orthorhombic Ca₂CdTe₂S (space group #71), at the lattice parameters of Ca₂MgTe₂S; r²SCAN+D4; calculated E_gap: 1.19 eV
triclinic Sr₄HfGe₃O₁₂ (space group #2), at the lattice parameters of Ca₄HfGe₃O₁₂; HSE06; calculated E_gap: 4.82 eV
triclinic N (space group #2); r²SCAN+D3(BJ); calculated E_gap: 7.62 eV [experiment: N2 (Pa-3): optical gap = 8.5 eV (film, 6 K, VUV absorption)]
monoclinic CuNiGe₃O₈ (space group #8); revPBE0; calculated E_gap: 4.34 eV
monoclinic Ca₆S₅Se (space group #12), -3% axial strain in the [100] direction; r2SCAN; calculated E_gap: 2.55 eV
CaAs3 (space group C2/m); r2SCAN; calculated E_gap: 0.00 eV [experiment: CaAs3 (P-1): band gap = 0.17 eV (roughly, at an unstated temperature, by magneto-infrared spectroscopy, on a single crystal)]
rhombohedral Ag₂CdGeCl₆ (space group #146); HSE06; calculated E_gap: 3.63 eV
MgIn2GeO6 (space group R-3); HSE06; calculated E_gap: 3.69 eV
FrInO2 (space group I-42d); AM05; calculated E_gap: 1.72 eV
orthorhombic CdPb₄S₂Se₃ (space group #44), at the lattice parameters of CdHg₄S₂Se₃; HSE06; calculated E_gap: 0.35 eV
monoclinic Bi₂Te₂O₇ (space group #12), +2% strain along [100], no Poisson relaxation; HSE06; calculated E_gap: 3.70 eV
tetragonal HfTiAu₂ (space group #99), at 7.5 GPa; LDA; calculated E_gap: 0.00 eV